DFT results

formula, symmetry, system, theory, volume [Å³/atom], expt.
monoclinic NiMnSc2O6, "P21/c, monoclinic", -, r²SCAN+U, 10, -
orthorhombic Ti3GeO8, "Cmmm, orthorhombic", -, HSE06, 10, -
rhombohedral SnNb(PO4)3, "R3, rhombohedral", spin-unpolarized, r²SCANh, 14, -
monoclinic AgCdAlTe3, "Cm, monoclinic", -, HSE06+D3, 31, -
trigonal FeCo4Ga, "P3m1, trigonal", -, r²SCAN, 11, -
Mn3Pt7, C2/m, -, r²SCAN, 15, -
BaTe4O9, C2/c, -, HSE06, 17, "volume = 16.88 Å³/atom (293 K, diffraction)"
rhombohedral Zr5P2Te4, "R-3m, rhombohedral", -, r²SCAN+rVV10, 24, -
TiNbB2, Amm2, -, r²SCAN, 11, -
monoclinic HfTa2Se6, "C2/m, monoclinic", -, r²SCAN+rVV10, 23, -
YCu8Ga7O16, C2/m, -, r²SCANh, 11, -
monoclinic ordered ZnGe0.5Si0.5N2, "P21, monoclinic", -, r²SCAN+rVV10, 11, -
orthorhombic Ca2CuAg, "Amm2, orthorhombic", -, r²SCAN, 25, -
rhombohedral Zr2PSe2, "R-3m, rhombohedral", -, vdW-DF-cx, 22, -
rhombohedral Zr8C5, "R-3m, rhombohedral", -, r²SCAN, 16, -
Rh3BSb, P63/m, -, r²SCAN, 14, -